Simulation summary

WC gives WP (tungsten phosphide) (space group P6$_{3}$mc, #186) a formation energy from the elements of 0.1 eV/atom.
When unstrained MoN (P63mc) is measured, the volume is 10.01 Å³/atom (diffraction). MACE-MPA-0 (machine-learned potential) predicts that δ-molybdenum mononitride (space group P6$_{3}$mc, #186) ((0001) plane strained biaxially by -1%) (remark: doubtful) has a cell volume per atom of 10 Å3/atom.
DFT-PBE predicts that PbGe4SiN8 (space group C2/m) has a mean bond length between the Pb site and its 6 nearest neighbours of 2.194 angstrom.
PET-OMat-S (machine-learned potential) gives Ge$_{2}$Ni$_{5}$Ru$_{3}$Si$_{2}$ (space group P3m1, #156) (remark: without LO-TO splitting) a maximum zone-center phonon frequency (no LO-TO splitting) of 328 cm-1.
PET-OMat-S (machine-learned potential) predicts that HfZrO4 (space group P-4m2) has a cell volume per atom of 11 Å3/atom.
DFT (r2SCAN) predicts that C$_{5}$Si$_{4}$Ta$_{2}$ (space group R$\bar{3}$m, #166) (remark: doubtful: it includes the strain energy of another functional's geometry) has a formation energy from the elements of -0.1 eV/atom.
In the lab, AlN (P63mc) shows a band gap of 6.28 eV. HSE06@PBE gives wurtzite AlN (space group P63mc) a computed energy band gap of 5.6 eV.
DFT (r2SCAN) predicts that YBiCr2O6 (space group R3) (on the lattice of BiSbCr2O6) has a maximum local spin moment of 2.910 μ_B.